Simulation summary

With r²SCAN, we obtain for a (101̄1)-oriented rhombohedral intermetallic Ca₃Cu₂Al₇ surface in R3̄m a γ_surf of 1.1 J/m^2.

Calculations on monoclinic Y₅W₂O₁₂ (yttrium tungsten oxide) in C2/m with r²SCAN (remark: the magnetic order is undecided) yield a largest local moment of 0.16 Bohr magnetons, a J_s of 0.00 T and a FM stabilisation energy against the most favourable competing order of 0.0 meV per magnetic atom.

With r²SCAN, we obtain for orthorhombic intermetallic TiSn₂ in Fddd a cell volume per atom of 22 Å³ per atom.

With r2SCAN+rVV10, we obtain for cubic AgSe₂ (silver selenide) in Pa3̄ a crystallographic density D_x of 6.51 g/cm³, an energy relative to competing phases of -25 meV per atom, an energy of cohesion of 2.95 eV atom⁻¹ and a Fermi-level density of states of 0.49 per eV per atom.

With HSE, we obtain for Lu2ZrO5 in C2/c a calculated minimum direct band gap of 6.02 eV, a calculated fundamental gap including spin–orbit effects of 5.92 eV, a crystallographic density D_x of 7.88 g/cm³ and an energy relative to competing phases of 60 meV per atom.

Calculations on the (20-1) surface of K2Dy4Cu4Se9 in C2/m with r²SCAN (remark: 4f levels left out) yield an ionization potential of 3.1 eV.

Calculations on ScIn in P4/mmm with r²SCAN yield a crystal elongation from the Wulff construction of 1.21, an equilibrium morphology flatness of 1, a relative area of the most exposed facet family in the Wulff construction of 49 %, an average surface energy γ_avg of the Wulff particle of 1.146 J/m^2, a formation energy E_f of 5 nm NPs of -0.352 eV atom⁻¹ and an ECS sphericity of 0.94.

Calculations on hexagonal intermetallic WRu₅ in P6̄2m with r²SCAN yield a shear modulus of elasticity of 196 GPa and a Young's modulus E of 492 GPa.

Calculations on orthorhombic intermetallic HfVMo in Imma with r²SCAN yield a heat of formation of -0.1 eV atom⁻¹.

With r2SCAN+D4, we obtain for the (11-23) surface of BiSe2 in R-3m (remark: perhaps lowered by a distortion) a γ_surf of 0.1 J/m^2.

With DD-RSH-CAM, we obtain for tetragonal MgAl₂SiN₄ in I4̄2m a calculated DD-RSH-CAM band gap of 5.50 eV.

With r²SCAN, we obtain for tetragonal Nd₂Ti₂O₅Se₂ in I4/mmm a crystallographic density D_x of 5.67 g/cm³ and an energy relative to competing phases of 10 meV per atom.

Calculations on okayamalite (Ca₂SiB₂O₇) with DD-r2SCANH yield an energy by which the lowest direct gap exceeds the band gap with the DD-r2SCANH functional of 0.14 eV.

With RPBE, we obtain for a (001)-oriented tetragonal intermetallic YAgBi₂ surface in P4/nmm a RPBE-calculated hydrogen adsorption energy ΔE_H* of 0.229 eV, a CO adsorption energy (RPBE) of -0.70 eV and a RPBE adsorption energy difference ΔE_H − ΔE_CO of 0.92 eV.

With r²SCAN, we obtain for Ba4Ru3O10 in Cmce a heat of formation of -2.2 eV atom⁻¹.

Calculations on triclinic Pb₁₅Zr₁₆TiO₄₈ (lead zirconium titanium oxide) in P1 (no spin) with r²SCAN yield a crystallographic density D_x of 7.68 g/cm³ and an energy of cohesion of 6.16 eV atom⁻¹.

With r²SCAN, we obtain for triclinic CaAg₇Cd₄Ge₄S₁₆ in P1 a shear modulus of elasticity of 11 GPa and a Young's modulus E of 32 GPa.

Calculations on the (110) facet of tetragonal Zr₂TiO₆ (zirconium titanium oxide) in P4₂/mnm with r2SCAN+rVV10 yield an ionization potential of 7.6 eV.

Calculations on a (011)-oriented MnP-type rhodium monoarsenide surface with r2SCAN+rVV10 yield a γ_surf of 1.1 J/m^2.

With GGA-PBEsol, we obtain for Ba2PtSb2 in C2/m a crystallographic density D_x of 7.28 g/cm³, an energy relative to competing phases of 25 meV per atom and a Fermi-level density of states of 0.43 per eV per atom.

With r²SCAN, we obtain for M'-fergusonite erbium tantalate a heat of formation of -3.6 eV atom⁻¹.

With r2SCAN0, we obtain for monoclinic Ba₂₄Sr₁₁ZnO₃₆ (barium strontium zinc oxide) in Pm a calculated bandgap of 4.6 eV.

With r2SCAN+rVV10, we obtain for BaGe4O9 in P321 a crystal elongation from the Wulff construction of 1, an equilibrium morphology flatness of 1.47, a relative area of the most exposed facet family in the Wulff construction of 87 %, an average surface energy γ_avg of the Wulff particle of 1.12 J/m^2, a formation energy E_f of 5 nm NPs of -2.029 eV atom⁻¹ and an ECS sphericity of 0.88.

Calculations on the oxygen interstitial in orthorhombic MgTa₂N₄ (magnesium tantalum nitride) in Cmcm with r²SCAN yield an O binding energy (one added atom) of -0.37 eV, an effective volume of one added oxygen atom of 13.3 Å^3 and a change in total cell magnetisation on addition of one oxygen atom of 0.00 Bohr magnetons.

Calculations on Cu4Al3 in Pm with r²SCAN yield a crystallographic density D_x of 5.98 g/cm³, an energy relative to competing phases of 18 meV per atom, an energy of cohesion of 3.98 eV atom⁻¹ and a Fermi-level density of states of 0.20 per eV per atom. As measured, Cu4Al3 (ζ) has a density of 5.6 g/cm³.

With r²SCAN, we obtain for the (130) surface of DyPdCd2 in Cmcm a work function φ of 3.9 eV.

With r²SCAN, we obtain for trigonal CeCuZnP₂ (cerium copper zinc phosphide) in P3m1 a cell volume per atom of 19 Å³ per atom.

With RPBE, we obtain for the (0001) facet of rhombohedral Sm₂Rh₃Ge (samarium rhodium germanide) in R3̄m (remark: on (0001), next to Rh and Sm) an E_a(N₂(g) dissociative adsorption, RPBE) of 0.75 eV, an activation barrier E_a for N₂(ads) dissociation calculated with the RPBE functional of 1.30 eV and a RPBE transition-state energy for N₂ dissociation of 0.75 eV.

With r2SCAN+rVV10, we obtain for rhombohedral HfBr (hafnium bromide) in R3̄m a shear modulus of elasticity of 18 GPa and a Young's modulus E of 48 GPa.

Calculations on La3NdGa4O12 in Pm with HSE06 with spin-orbit coupling where it matters, over all directions (remark: without spin-orbit coupling) yield a conduction-band effective mass of 0.47 m₀.

With r²SCAN, we obtain for tetragonal TmCu₂Ge₂ (thulium copper germanide) in I4/mmm a cell volume per atom of 16 Å³ per atom. Experimentally, it has a volume of 16.46 Å³/atom (diffraction).

Calculations on η-Zr₄Cu₂O with r²SCAN yield a total magnetic moment per atom of 0.2 Bohr magnetons per atom.